PBEsol+D3(BJ) predicts that ordered Cd$_{0.5}$Zn$_{0.5}$S$_{0.5}$Se$_{0.5}$ in No. 156 (+1.5% biaxial strain parallel to (0001), zero out-of-plane strain) has a calculated lowest direct bandgap of 0.660 eV. Experimentally, Cd0.5Zn0.5S0.5Se0.5 (wurtzite, P63mc) has a band gap of 2.45 eV (film, 300 K, optical transmission).
HSE06@PBE predicts that CdI2-type HfS$_{2}$ (under uniaxial strain of -1% in the [1$\bar{1}$00] direction) has a calculated lowest direct bandgap of 2.773 eV.